{"compound": "MgCu2GeTe4", "space_group": "#121", "system": "2 GPa", "method": "optPBE-vdW", "cell volume per atom [Å³ per atom]": 28.5}
{"compound": "rock-salt CdO", "method": "PET-OMat-S (machine-learned potential)", "cell volume per atom [Å³ per atom]": 13.7, "experimental value": "volume 12.94 Å³/atom (diffraction)"}
{"compound": "Hg2ZnSe2Te", "space_group": "#119", "method": "HSE06", "cell volume per atom [Å³ per atom]": 29.0}
{"compound": "RhCu", "space_group": "#99", "method": "vdW-DF", "cell volume per atom [Å³ per atom]": 13.8}